First-principles data

## titanium dioxide (TiO$_2$) (P3$_1$21, #152)
HSEsol results
computed direct band gap: 5.117 eV
lab value: TiO2 (anatase, I41/amd): smallest direct gap = 3.5 eV

## zinc-blende gallium arsenide (F$\bar{4}$3m, #216), shear strain of +1.5% between the [110] and [001] directions
GW (G0W0@PBE) results
computed direct band gap: 0.926 eV
lab value: unstrained GaAs (F-43m): band gap = 1.42 eV (300 K, bulk)

## rutile hafnium oxide, -1% isotropic strain within the (001) plane
LDA results
computed direct band gap: 3.771 eV
lab value: unstrained HfO2 (monoclinic, P21/c): smallest direct gap = 5.61 eV (powder, 300 K, diffuse reflectance)

## GeSi2N4 (R3m), at 2.5 GPa
HSE06@PBE results
computed direct band gap: 4.087 eV

## GaLi$_5$N$_2$Te (P4/mmm, #123)
HSE results
computed direct band gap: 1.360 eV

## BiCl$_2$LaSe$_2$ (P4mm, #99)
PBE+D3(BJ) results
computed direct band gap: 1.371 eV

## ordered YIn$_{1.5}$Al$_{0.5}$N$_3$ (Amm2, #38)
MS2 results
computed direct band gap: 0.878 eV

## aluminum niobate (AlNbO$_4$) (P2$_1$/c, #14), external pressure of 3 GPa
r²SCAN results
computed direct band gap: 2.590 eV

## CO$_2$Ti$_2$ (I$\bar{4}$m2, #119), external pressure of 4 GPa
LDA results
computed direct band gap: 0.566 eV

## Ge$_3$O$_6$S (Cmcm, #63)
r²SCAN+rVV10 results
computed direct band gap: 3.195 eV

## 4H-silicon carbide (P6$_3$mc, #186), uniaxial strain ε = -3% along [0001]
GW (G0W0@PBE) results
computed direct band gap: 4.323 eV
lab value: unstrained SiC (3C, F-43m): smallest direct gap = 6.0 eV (298 K)

## tin dioxide (SnO$_2$) (I$\bar{4}$, #82)
HSE06@PBE results
computed direct band gap: 3.885 eV
lab value: SnO2 (P42/mnm): band gap = 3.5 eV (approximate)

## Se$_4$SnZr (I$\bar{4}$, #82), in the ZrSnS$_4$ lattice
r²SCAN+rVV10 results
computed direct band gap: 1.471 eV

## ordered SnS$_{0.5}$Te$_{0.25}$Se$_{0.25}$ (Pm, #6)
MS2 results
computed direct band gap: 0.681 eV

## Al$_3$AsSb$_2$ (I$\bar{4}$m2, #119)
WC results
computed direct band gap: 0.857 eV

## Ca$_2$GeN$_4$Ti (I$\bar{4}$, #82)
PBE+rVV10L results
computed direct band gap: 3.003 eV

## rock-salt CaS (Fm-3m)
PBE0 results
computed direct band gap: 5.063 eV
lab value: smallest direct gap = 5.34 eV (NaCl type, single crystal, 2 K, direct gap at X point)

## Mo4SSe7 (Pm), +2% uniaxial strain along [100], other dimensions held
PBE0@PBE results
computed direct band gap: 2.374 eV

## ordered Si$_{0.75}$Ge$_{0.25}$O$_2$ (R$\bar{3}$, #148), +3% biaxial (0001) strain at constant perpendicular cell length
GGA-PBEsol results
computed direct band gap: 1.880 eV

## CdSnTe$_4$Tl$_2$ (I$\bar{4}$2m, #121)
PBE0@PBE results
computed direct band gap: 1.664 eV

## Ge$_2$Sc$_2$Se$_5$ (P$\bar{3}$m1, #164)
rev-vdW-DF2 results
computed direct band gap: 0.778 eV

## BiS2 (C2/m), -0.8% uniaxial strain along [100]
GGA-PBEsol results
computed direct band gap: 1.194 eV

## Al2PSb (P3m1), -1.5% uniaxial strain along [11-20], other dimensions held
HSE06@PBE results
computed direct band gap: 0.907 eV

## ordered Sc$_{0.5}$Ga$_{0.5}$N (R$\bar{3}$m, #166), in the ScAlN$_2$ lattice
GGA-PBE results
computed direct band gap: 2.886 eV

## ordered In$_{0.25}$Ga$_{0.75}$P$_{0.5}$As$_{0.5}$ (Pmm2, #25), +1% isotropic strain within the (001) plane
GGA-PBEsol results
computed direct band gap: 0.542 eV

## aluminum nitride (AlN) (P$\bar{6}$m2, #187)
LDA results
remark: doubtful: the gap is so narrow that the bands may be crossed or inverted
computed direct band gap: 1.511 eV
lab value: AlN (F-43m): smallest direct gap = 5.93 eV (film, spectroscopic ellipsometry)

## Ru4SnSi3 (R3)
HSE06@PBE results
remark: doubtful: the step to a band edge, which was taken from another method's bands, may not hold here
computed direct band gap: 0.265 eV

## ordered In$_{0.5}$Al$_{1.5}$O$_3$ (R3, #146)
revPBE results
computed direct band gap: 3.657 eV

## ZB indium phosphide, +1.2% isotropic strain within the (110) plane
GLLB-SC results
computed direct band gap: 0.980 eV
lab value: InP (F-43m): band gap = 1.3 eV (p-type)

## ordered Sn$_{0.5}$Si$_{0.5}$O$_2$ (Pmn2$_1$, #31), -2.4% isotropic strain within the (001) plane
GGA-PBE results
computed direct band gap: 1.994 eV

## rock-salt barium selenide, +2.4% isotropic strain within the (001) plane
GW (G0W0@PBE) results
computed direct band gap: 3.504 eV
lab value: unstrained BaSe (NaCl structure, Fm-3m): smallest direct gap = 3.66 eV (2 K, at X)

## MgO$_2$Pb (P4mm, #99)
PBE+D3(BJ) results
computed direct band gap: 2.366 eV